Simulation summary

orthorhombic SrGaSi [Pmmm] was studied in HSE06 hybrid DFT, where its elastic Debye temperature equals 370.8 K.
monoclinic HfTiO4 [P2_1/m] was studied in GGA-PBEsol, where its lowest optical phonon at the zone centre (negative if imaginary) equals 19.67 cm⁻¹.
tetragonal LaNiO2 [P4/mmm] (-2.4% biaxial strain in the (001) plane, other dimensions held) was studied in PET-OMat-S (machine-learned potential), where its energy relative to the unstrained cell equals 19.87 meV/atom and its mean in-plane stress, positive in tension equals -10.37 GPa.
tetragonal Sr2NbO4 [I4/mmm] (at 5 GPa) was studied in HISS, where its calculated band gap equals 0.0 eV.
trigonal AlGa3N2Sb2 [P3m1] was studied in r2SCAN meta-GGA, where its volume equals 19 Å³ per atom.
Within PET-OMAD-S (machine-learned potential), rock-salt MgSe [Fm-3m] is found to have a volume of 20 Å³ per atom.
Within PBEsol+D3(BJ), Mg4STe3 [Pmn21] is found to have a hole mass (harmonic mean over directions) of 0.825 m_e.
Within DD-PBE0, orthorhombic BaSnO3 [Cmcm] is found to have a calculated band gap of 4.1 eV. Experiment gives BaSnO3 (cubic perovskite, Pm-3m) a band gap of 2.95 eV (single crystal, optical transmission).
Within vdW-DF3-opt2, hexagonal NaIrTe2 [P6_3/mmc] is found to have a hole mass (harmonic mean over directions) of 0.569 m_e.
cubic AcSCl [F-43m] (+0.5% biaxial strain in the (111) plane) was studied in r2SCAN meta-GGA, where its lattice constant a equals 7.069 Å, its density equals 5.538 g/cm³, its mean distance to the nearest neighbour equals 3.048 Å, its shortest distance from Cl to its first shell of neighbours equals 3.052 Å, its longest distance from Cl to its first shell of neighbours equals 3.064 Å and its strain normal to the (111) plane equals -0.576 %.
chalcopyrite CuAlTe2 (-2.4% biaxial strain in the (001) plane) was studied in GGA-PBEsol, where its volume equals 26 Å³ per atom.
tetragonal AgZn2AlS4 [I-42m] was studied in DFT-LDA, where its volume equals 19 Å³ per atom.